{"compound": "AgBiAsI", "space_group": "P3m1", "system": "(11-20) face, 8.5 Å thin film", "method": "PBE0@PBE", "calculated minimum direct energy gap [eV]": 1.812}
{"compound": "wurtzite ZnS", "space_group": "P63mc", "system": "(10-10) surface, 9.8 Å film", "experiment": "bulk ZnS (2H, P63mc): band gap = 3.91 eV (2 K, gap at Gamma)", "method": "DFT-LDA", "calculated minimum direct energy gap [eV]": 2.259}
{"compound": "brookite TiO2", "system": "(010) face, 9.2 Å thin film", "experiment": "bulk TiO2 (brookite, Pbca): band gap = 3.0 eV", "method": "WC", "calculated minimum direct energy gap [eV]": 2.485}
{"compound": "GaAlO3", "space_group": "Cc", "experiment": "GaAlO3 (alloy, R-3c): band gap = 6.45 eV (film, XPS energy-loss onset)", "method": "r2SCAN meta-GGA", "calculated minimum direct energy gap [eV]": 4.047}
{"compound": "Sn4SSe2Te", "space_group": "Pm", "method": "HSE06@PBE", "calculated minimum direct energy gap [eV]": 1.127}
{"compound": "3C-GaP", "experiment": "smallest direct gap = 2.78 eV (E0 end point of the alloy series)", "method": "RPBE", "calculated minimum direct energy gap [eV]": 2.076}
{"compound": "HfSn2S4Se2", "space_group": "Cm", "method": "GLLB-SC", "calculated minimum direct energy gap [eV]": 1.576}
{"compound": "ZrSSe", "space_group": "P3m1", "system": "2D sheet, 2-layer", "method": "HSE06 hybrid DFT", "calculated minimum direct energy gap [eV]": 1.953}
{"compound": "TlGaTe2", "space_group": "I4/mcm", "system": "(101) face, 5.3 Å thin film", "method": "DFT-LDA", "calculated minimum direct energy gap [eV]": 0.629}
{"compound": "InGaAs2", "space_group": "P3m1", "experiment": "Ga0.5In0.5As (alloy, F-43m): band gap = 0.72 eV (polycrystal, 300 K, direct, n = 5e16 to 2.5e18 cm-3, photoconductivity)", "method": "HSE06 hybrid DFT", "calculated minimum direct energy gap [eV]": 0.194}
{"compound": "Janus SnSSe", "space_group": "P3m1", "system": "sheet, 3 layers", "method": "HSE06@PBE", "calculated minimum direct energy gap [eV]": 1.695}
{"compound": "Li2TaNbO6", "space_group": "R-3", "system": "(11-20) face, 7.7 Å thin film", "method": "DFT (PBEsol)", "calculated minimum direct energy gap [eV]": 2.815}
{"compound": "α-cristobalite SiO2", "system": "(100) face, 5.0 Å thin film", "experiment": "bulk SiO2 (P42/mnm): optical gap = 8.75 eV (single crystal, 290 K, optical absorption threshold)", "method": "SCAN", "calculated minimum direct energy gap [eV]": 6.401}
{"compound": "GeSb2Se4", "space_group": "R3m", "system": "2D sheet, 1-layer", "method": "revPBE", "remark": "doubtful: the gap is so narrow that the bands may be crossed or inverted", "calculated minimum direct energy gap [eV]": 0.410}
{"compound": "rutile GeO2", "space_group": "P42/mnm", "system": "(100) surface, 11.1 Å film", "experiment": "bulk GeO2 (rutile, P42/mnm): band gap = 4.6 eV (single crystal, spectroscopic ellipsometry)", "method": "GLLB-SC", "calculated minimum direct energy gap [eV]": 4.114}
{"compound": "rock salt RbCl", "experiment": "band gap = 8.2 eV (rocksalt, 80 K, direct, Γ15(3/2)-Γ1 interband threshold, optical absorption)", "method": "HSE06@PBE", "calculated minimum direct energy gap [eV]": 6.231}
{"compound": "Ge2Si", "space_group": "Cmcm", "system": "(001) face, slab thickness 9.9 Å, H-passivated", "method": "HSE06@PBE", "calculated minimum direct energy gap [eV]": 1.063}
{"compound": "InGaAlN3", "space_group": "P21", "method": "PBE0@PBE", "calculated minimum direct energy gap [eV]": 3.504}
{"compound": "Ga2TeSe", "space_group": "R3m", "system": "2D sheet, 3-layer", "experiment": "GaTe0.5Se0.5 (alloy, monoclinic, C2/m): band gap = 1.8 eV (nanostructure, photoluminescence)", "method": "PBEsol+D3", "calculated minimum direct energy gap [eV]": 0.660}
{"compound": "TlBiSe2", "space_group": "R-3m", "method": "GLLB-SC", "calculated minimum direct energy gap [eV]": 0.851}
{"compound": "Ge2SSe", "space_group": "Pmc21", "experiment": "Ge2SSe (alloy, Pnma): smallest direct gap = 1.38 eV (polarised absorption and photoreflectance)", "method": "HSE06 hybrid DFT", "calculated minimum direct energy gap [eV]": 1.459}
{"compound": "Ca4PAsI2", "space_group": "C2/m", "system": "(010) face, 8.7 Å thin film", "method": "HSE06@PBE", "calculated minimum direct energy gap [eV]": 2.062}
{"compound": "Sc3AlN4", "space_group": "I4/mmm", "method": "DFT-LDA", "calculated minimum direct energy gap [eV]": 0.224}
{"compound": "Li4NH", "system": "(001) thin film, approximately 10 Å thick, with Cu on the outermost Li sites", "method": "DFT (PBEsol)", "calculated minimum direct energy gap [eV]": 0.588}
{"compound": "PbGePBr", "space_group": "Pmn21", "system": "2D sheet, 2-layer", "method": "HSE06 hybrid DFT", "calculated minimum direct energy gap [eV]": 1.489}
{"compound": "BN", "space_group": "Fmm2", "system": "sheet, 4 layers", "experiment": "BN (hexagonal (layered), P63/mmc): smallest direct gap = 6.42 eV (film, 300 K, photocurrent excitation spectroscopy)", "method": "rev-vdW-DF2", "calculated minimum direct energy gap [eV]": 4.048}
{"compound": "α-LiSiNO", "system": "(100) face, 7.9 Å thin film", "method": "HSE06@PBE", "calculated minimum direct energy gap [eV]": 4.932}
{"compound": "Pb2TeS", "space_group": "R-3m", "system": "(11-20) surface, 4.4 Å film", "method": "DFT-LDA", "calculated minimum direct energy gap [eV]": 1.564}
{"compound": "scotlandite (PbSO3)", "system": "(010) face, 8.0 Å thin film", "method": "MS2", "calculated minimum direct energy gap [eV]": 2.771}
{"compound": "BiTeCl", "space_group": "P63mc", "system": "2D sheet, 3-layer", "experiment": "bulk BiTeCl (polar hexagonal layered, P63mc): band gap = 0.7 eV (optical spectroscopy)", "method": "HSEsol", "calculated minimum direct energy gap [eV]": 0.874}
{"compound": "Li3LaCSe", "space_group": "P3m1", "system": "(11-20) face, 6.1 Å thin film", "method": "DFT (PBE)", "calculated minimum direct energy gap [eV]": 1.019}
{"compound": "orthorhombic CaCl2", "space_group": "Pnnm", "system": "(010) face, 9.7 Å thin film", "experiment": "bulk CaCl2 (Pnnm): band gap = 10.5 eV (single crystal, XPS and quantum yield)", "method": "DFT (PBE)", "calculated minimum direct energy gap [eV]": 5.292}